formula & symmetry & case & functional & remark & result & experimental value \\
\hline
hexagonal VBaSe$_3$ & - & +2% (0001) biaxial strain, out-of-plane dimension fixed & PET-OMat-S (machine-learned potential) & - & strain energy 5.759 meV/atom; average in-plane stress (tensile positive) 1.700 GPa & - \\
CeO & Fm-3m & -1% biaxial strain in the (111) plane & PBE & - & ⟨v$_F$⟩ 1.310 10⁵ m/s & - \\
SbB$_3$N$_4$ & P-6m2 & - & rev-vdW-DF2 & - & mean atomic volume 11.3 A^3/atom & - \\
InSc$_4$N$_5$ & I4/mmm & -0.75% isotropic strain within the (001) plane & SevenNet-l3i5+D3(BJ) (machine-learned potential) & - & strain energy 1.749 meV/atom; average in-plane stress (tensile positive) -3.313 GPa & - \\
SnGa$_3$Pt$_2$ & R3m & - & PBE & - & D(E) averaged from about 0.2 eV below to about 0.2 eV above E$_F$ 0.388 states/eV per atom & - \\
Ca2OsH6 & Fm-3m & - & PBE & - & mean atomic volume 10.5 A^3/atom & - \\
Ni$_2$Pd$_2$GeSi$_3$ & Pm & - & r2SCAN & - & D(E) averaged from about 0.2 eV below to about 0.2 eV above E$_F$ 0.267 states/eV per atom & - \\
AlZrC$_2$ & P4/mmm & - & PBEsol & - & D(E) averaged from about 0.2 eV below to about 0.2 eV above E$_F$ 0.602 states/eV per atom; ⟨v$_F$⟩ 4.427 10⁵ m/s; G$_{VRH}$ 107.6 GPa; aggregate Young's modulus Y (VRH) 273.4 GPa; elastic modulus C$_{11}$ 363.7 GPa; elastic modulus C$_{12}$ 134.1 GPa & - \\
Ni$_4$GeSi$_3$ & P2$_1$ & - & PET-OMat-S (machine-learned potential) & doubtful: it relaxed to a cell whose proportions differ from the given one's by over 8% & heat of formation -0.42 eV per atom & - \\
Sn$_2$CuAu$_3$ & Immm & - & PBE & doubtful: it relaxed to a cell whose proportions differ from the given one's by over 8% & mean atomic volume 20.2 A^3/atom & - \\
Sn$_4$Pt & Ccce & -1.5% isotropic strain within the (001) plane & LDA & - & a-axis lattice constant 6.281 Å; lattice parameter b 11.12 Å; unit cell dimension c 6.438 Å; D$_{calc}$ 9.896 g/cm^3; mean NN distance 2.764 Å; minimum first-shell distance around Pt 2.764 Å & Sn4Pt (Ccce): a = 6.426, b = 11.381, c = 6.397 Å (diffraction, on the paper's own axes) \\
MoWSe$_4$ & P-6m2 & uniaxial [0001] strain of -0.75% & PBE+D3(BJ) & - & mean atomic volume 19.7 A^3/atom & - \\
HgZnBr$_4$ & - & nanosheet & LDA & - & hole effective mass (harmonic mean over directions) 0.728 m₀ & - \\
W2MoS4Se2 & - & sheet & GFN1-xTB (tight binding) & - & CBM effective mass 0.51 m₀ & - \\
SnRbCsBr$_6$ & F-43m & - & HSE06 & - & calculated direct band gap 2.438 eV & - \\
tetragonal rutile VO$_2$ & - & - & r2SCAN & - & D(E) averaged from about 0.2 eV below to about 0.2 eV above E$_F$ 0.865 states/eV per atom & - \\
Ga$_2$YN$_3$ & Immm & - & rev-vdW-DF2 & doubtful & hole effective mass (harmonic mean over directions) 0.644 m₀ & - \\
LuSi2TaO8 & I-4m2 & - & PBEsol & - & elastic modulus C$_{33}$ 491.3 GPa; elastic modulus C$_{44}$ 99.91 GPa; Poisson's ratio (Voigt–Reuss–Hill average) 0.297; longitudinal wave velocity of the polycrystalline aggregate 7.216 km s⁻¹; v$_t$ (polycrystal) 3.874 km s⁻¹; Debye characteristic temperature from elastic data 582.8 K & - \\
AlIn$_3$P$_2$As$_2$ & Cm & - & PET-OMat-S (machine-learned potential) & - & mean atomic volume 26.3 A^3/atom & - \\
Zr5TaC4 & P3m1 & - & r2SCAN & - & a-axis lattice constant 3.300 Å; unit cell dimension c 16.36 Å; D$_{calc}$ 7.372 g/cm^3; mean NN distance 2.250 Å; minimum first-shell distance around Zr 2.237 Å; longest center-to-vertex distance in the Zr coordination polyhedron 2.410 Å & - \\
Bi$_3$SbTe$_6$ & - & nanosheet & HSE06@PBE & - & calculated direct band gap 1.625 eV & - \\
AlGaN$_2$ & R-3m & - & PBE & - & mean atomic volume 9.1 A^3/atom & - \\
HAsTe$_3$ & R-3 & - & PBE+D3(BJ) & - & D(E) averaged from about 0.2 eV below to about 0.2 eV above E$_F$ 0.460 states/eV per atom & - \\
As$_2$S$_3$ & - & nanosheet, uniaxial strain ε$_{yy}$ = +2%, y in-plane and ⊥ shortest lattice vector & PBEsol & - & strain energy 1.999 meV/atom; uniaxial membrane stress (negative in compression) 0.726 N/m & - \\
Fe$_2$CoO$_4$ & Fd-3m & +1.5% isotropic strain within the (001) plane & PBE & - & magnetic moment per atom 0.71 μ_B/atom & unstrained Fe2CoO4 (spinel, Fd-3m): saturation moment per atom = 0.529 μB (0 K) \\
Ni$_2$NBr & P3m1 & - & PBE & - & heat of formation 0.28 eV per atom & - \\
ZnPtTaZr & P4mm & - & PBE & - & mean atomic volume 17.6 A^3/atom & - \\
Cd8S4Se3Te & P3m1 & - & Stillinger-Weber (force field) & without LO-TO splitting & highest Γ-point phonon frequency 368 cm^-1 & - \\
O3-NaRhO2 & R-3m & +3% biaxial strain in the (0001) plane, other dimensions held & PBEsol & - & minimum optical phonon frequency ω$_{min}$ at the Γ point (imaginary modes negative) 148.1 cm^-1; average ε$_∞$ 7.261; orientationally averaged refractive index in the long-wavelength limit 2.695 & - \\
GaN & - & uniaxial [11-20] strain of +1% & PBEsol & - & mean atomic volume 11.4 A^3/atom & unstrained GaN (P63mc): volume = 11.52 Å³/atom (diffraction) \\
ScGaO$_3$ & R3m & - & SevenNet-0 (machine-learned potential) & - & mean atomic volume 11.9 A^3/atom & - \\
ZnPdEu & Pnma & - & PBE+U & - & magnetic moment per atom 2.40 μ_B/atom & - \\